Computed values

[r2SCAN meta-GGA] Cu3Si [P63/mmc]: current spin polarization P (majority minus minority) = 0.00 %, ħω_p (minimum over directions) = 6.83 eV, intraband plasma frequency maximised over crystal directions = 7.59 eV, ρλ = 9.5 10⁻¹⁶ Ω m², ρλ along the best axis = 8.3 10⁻¹⁶ Ω m², ρ × λ (worst-case axis) = 10.2 10⁻¹⁶ Ω m²
[r2SCAN meta-GGA] Ir2LaSi2 [I4/mmm, No. 139]: current spin polarization P (majority minus minority) = 0.00 %, ħω_p (minimum over directions) = 3.32 eV, intraband plasma frequency maximised over crystal directions = 5.30 eV, ρλ = 18.8 10⁻¹⁶ Ω m², ρλ along the best axis = 11.7 10⁻¹⁶ Ω m², ρ × λ (worst-case axis) = 27.0 10⁻¹⁶ Ω m²
[r2SCAN meta-GGA] E-phase NiSiTi: current spin polarization P (majority minus minority) = 0.00 %, ħω_p (minimum over directions) = 0.88 eV, intraband plasma frequency maximised over crystal directions = 1.23 eV, ρλ = 110.9 10⁻¹⁶ Ω m², ρλ along the best axis = 81.3 10⁻¹⁶ Ω m², ρ × λ (worst-case axis) = 138.8 10⁻¹⁶ Ω m²
[r2SCAN meta-GGA] CaCo3Si2 [Imma, No. 74]: current spin polarization P (majority minus minority) = 0.00 %, ħω_p (minimum over directions) = 1.51 eV, intraband plasma frequency maximised over crystal directions = 3.34 eV, ρλ = 26.4 10⁻¹⁶ Ω m², ρλ along the best axis = 13.8 10⁻¹⁶ Ω m², ρ × λ (worst-case axis) = 49.0 10⁻¹⁶ Ω m²
[r2SCAN meta-GGA] Ca2Rh12Sn7 [P-6, No. 174]: current spin polarization P (majority minus minority) = 0.00 %, ħω_p (minimum over directions) = 1.63 eV, intraband plasma frequency maximised over crystal directions = 2.04 eV, ρλ = 33.4 10⁻¹⁶ Ω m², ρλ along the best axis = 24.0 10⁻¹⁶ Ω m², ρ × λ (worst-case axis) = 41.5 10⁻¹⁶ Ω m²
[r2SCAN meta-GGA] Co4Mn3Sn [I4/mmm, No. 139]: current spin polarization P (majority minus minority) = 88 %, ħω_p (minimum over directions) = 2.76 eV, intraband plasma frequency maximised over crystal directions = 3.00 eV, ρλ = 15.8 10⁻¹⁶ Ω m², ρλ along the best axis = 15.8 10⁻¹⁶ Ω m², ρ × λ (worst-case axis) = 15.8 10⁻¹⁶ Ω m²
[r2SCAN meta-GGA] Al3Ir [P63/mmc, No. 194]: current spin polarization P (majority minus minority) = 0.00 %, ħω_p (minimum over directions) = 3.36 eV, intraband plasma frequency maximised over crystal directions = 3.60 eV, ρλ = 27.6 10⁻¹⁶ Ω m², ρλ along the best axis = 19.7 10⁻¹⁶ Ω m², ρ × λ (worst-case axis) = 34.5 10⁻¹⁶ Ω m²
[r2SCAN meta-GGA] La3Cu9Al2 [Immm]: current spin polarization P (majority minus minority) = 0.00 %, ħω_p (minimum over directions) = 2.98 eV, intraband plasma frequency maximised over crystal directions = 4.21 eV, ρλ = 17.3 10⁻¹⁶ Ω m², ρλ along the best axis = 12.2 10⁻¹⁶ Ω m², ρ × λ (worst-case axis) = 22.9 10⁻¹⁶ Ω m²
[r2SCAN meta-GGA] Al5FeMn4 [P4/mmm, No. 123]: current spin polarization P (majority minus minority) = 0.00 %, ħω_p (minimum over directions) = 2.96 eV, intraband plasma frequency maximised over crystal directions = 3.26 eV, ρλ = 18.9 10⁻¹⁶ Ω m², ρλ along the best axis = 18.3 10⁻¹⁶ Ω m², ρ × λ (worst-case axis) = 20.2 10⁻¹⁶ Ω m²
[r2SCAN meta-GGA] ZrCu7Al5 [Imm2]: current spin polarization P (majority minus minority) = 0.00 %, ħω_p (minimum over directions) = 3.92 eV, intraband plasma frequency maximised over crystal directions = 5.44 eV, ρλ = 16.6 10⁻¹⁶ Ω m², ρλ along the best axis = 11.2 10⁻¹⁶ Ω m², ρ × λ (worst-case axis) = 22.2 10⁻¹⁶ Ω m²
[r2SCAN meta-GGA] α-aluminum: current spin polarization P (majority minus minority) = 0.00 %, ħω_p (minimum over directions) = 12.33 eV, intraband plasma frequency maximised over crystal directions = 12.33 eV, ρλ = 5.4 10⁻¹⁶ Ω m², ρλ along the best axis = 5.4 10⁻¹⁶ Ω m², ρ × λ (worst-case axis) = 5.4 10⁻¹⁶ Ω m²; vs measured: product of resistivity and mean free path = 7.6 10⁻¹⁶ Ω m² (single crystal, by Fuchs' model, residual resistivity against thickness)
[r2SCAN meta-GGA] TaNi3Ir4 [I4/mmm]: current spin polarization P (majority minus minority) = -1 %, ħω_p (minimum over directions) = 3.32 eV, intraband plasma frequency maximised over crystal directions = 4.80 eV, ρλ = 9.8 10⁻¹⁶ Ω m², ρλ along the best axis = 8.3 10⁻¹⁶ Ω m², ρ × λ (worst-case axis) = 15.4 10⁻¹⁶ Ω m²
[r2SCAN meta-GGA] Ir3Lu2Os [P63/mmc, No. 194]: current spin polarization P (majority minus minority) = 0.00 %, ħω_p (minimum over directions) = 3.13 eV, intraband plasma frequency maximised over crystal directions = 4.51 eV, ρλ = 12.9 10⁻¹⁶ Ω m², ρλ along the best axis = 8.8 10⁻¹⁶ Ω m², ρ × λ (worst-case axis) = 16.7 10⁻¹⁶ Ω m²
[r2SCAN meta-GGA] Co7Fe3 [P4/mmm, No. 123]: current spin polarization P (majority minus minority) = 69 %, ħω_p (minimum over directions) = 6.88 eV, intraband plasma frequency maximised over crystal directions = 6.91 eV, ρλ = 7.5 10⁻¹⁶ Ω m², ρλ along the best axis = 6.7 10⁻¹⁶ Ω m², ρ × λ (worst-case axis) = 9.9 10⁻¹⁶ Ω m²
[r2SCAN meta-GGA] D022 niobium trialuminide: current spin polarization P (majority minus minority) = 0.00 %, ħω_p (minimum over directions) = 1.54 eV, intraband plasma frequency maximised over crystal directions = 1.76 eV, ρλ = 77.6 10⁻¹⁶ Ω m², ρλ along the best axis = 63.7 10⁻¹⁶ Ω m², ρ × λ (worst-case axis) = 87.0 10⁻¹⁶ Ω m²
[r2SCAN meta-GGA] GeNi3Ti2 [P63/mmc, No. 194]: current spin polarization P (majority minus minority) = -7 %, ħω_p (minimum over directions) = 2.51 eV, intraband plasma frequency maximised over crystal directions = 4.02 eV, ρλ = 13.6 10⁻¹⁶ Ω m², ρλ along the best axis = 8.9 10⁻¹⁶ Ω m², ρ × λ (worst-case axis) = 18.4 10⁻¹⁶ Ω m²